Calculated properties

Within r²SCAN, CdSi(PO4)2 in C2/m is found to have a volume of 10.9 Å³ per atom. ThTiO4 in P21/c, #14 was studied in r²SCAN, where its volume equals 12.6 Å³ per atom. Hf5Te4 in I4/m, #87 was studied in r²SCAN+rVV10, where its volume equals 23.8 Å³ per atom. NbBeB in Immm, #71 was studied in r²SCAN, where its volume equals 10.1 Å³ per atom. Within r²SCAN+rVV10, Li3PbSb3Te7 in R3, #146 is found to have a volume of 29.1 Å³ per atom. Within r²SCAN, Lu2IrPt in Fm-3m, #225 is found to have a volume of 19.1 Å³ per atom. Sc3HfSe5 in Cm, #8 was studied in r²SCAN+rVV10, where its volume equals 21.6 Å³ per atom. Within r²SCAN+rVV10, ScGaP2S6 in R3, #146 is found to have a volume of 24.6 Å³ per atom. KSnH3 in Cm was studied in r²SCAN+rVV10, where its volume equals 20.0 Å³ per atom. LiGeSb in F-43m, #216 was studied in r²SCAN, where its volume equals 20.8 Å³ per atom. Within r²SCAN+rVV10, Be2P2S6 in C2/m is found to have a volume of 17.8 Å³ per atom. Yb3InP in P4/mmm was studied in r²SCAN, where its volume equals 27.8 Å³ per atom. K3(N3)2Cl in P4/mmm, #123 was studied in r²SCAN, where its volume equals 19.4 Å³ per atom. Pr3Pt2 in R-3 was studied in r²SCAN+rVV10, where its volume equals 26.7 Å³ per atom. DyRh2Sn in Fm-3m, #225 was studied in r²SCAN, where its volume equals 18.0 Å³ per atom. Within r²SCAN, alpha-MoSi2 in I4/mmm, #139 is found to have a volume of 13.4 Å³ per atom. In the lab, MoSi2 (I4/mmm) shows a volume of 13.42 Å³/atom (diffraction). Sr2H2(BH4)I in R3m was studied in r²SCAN, where its volume equals 18.3 Å³ per atom. LiZnAlO3 in C2/m, #12 was studied in HSE, where its volume equals 8.6 Å³ per atom. Within r²SCAN, Li16In2S7 in I4/mmm, #139 is found to have a volume of 16.3 Å³ per atom. Within r²SCAN+rVV10, Pb(OH)2 in Fdd2, #43 is found to have a volume of 12.5 Å³ per atom. cubic TmH2 was studied in r²SCAN, where its volume equals 10.8 Å³ per atom. In the lab, TmH2 (Fm-3m) shows a volume of 10.99 Å³/atom (diffraction). Within r²SCAN+rVV10, NbWO3Cl4 in Cm, #8 is found to have a volume of 21.4 Å³ per atom. Within r²SCAN+D4, AgICl4 in I4/mcm, #140 is found to have a volume of 26.1 Å³ per atom. Within r²SCAN+rVV10, Li2VO2N in C2/c, #15 is found to have a volume of 11.2 Å³ per atom. Within r²SCAN+rVV10, Ge2SbTe2I3 in R3m, #160 is found to have a volume of 33.5 Å³ per atom. Within r²SCAN+rVV10, TiOCl2 in Imm2 is found to have a volume of 19.3 Å³ per atom. Within GGA-PBEsol, Li3BiBrCl5 in P1, #1 is found to have a volume of 23.1 Å³ per atom. Sr3(SeO3)2Cl2 in C2, #5 was studied in r²SCAN, where its volume equals 18.8 Å³ per atom. Within r²SCAN, AlSnF5 in Immm, #71 is found to have a volume of 14.8 Å³ per atom. CsMnBr3 in P63/mmc, #194 was studied in r²SCAN+U+rVV10, where its volume equals 32.1 Å³ per atom. Experiment gives it a volume of 32.76 Å³/atom (diffraction). demicheleite-(Br) (BiSBr) in Pnma was studied in vdW-DF-cx, where its volume equals 26.7 Å³ per atom. Experiment gives it a volume of 26.00 Å³/atom (diffraction). ThIr2BeSi in I4mm, #107 was studied in r²SCAN, where its volume equals 16.5 Å³ per atom.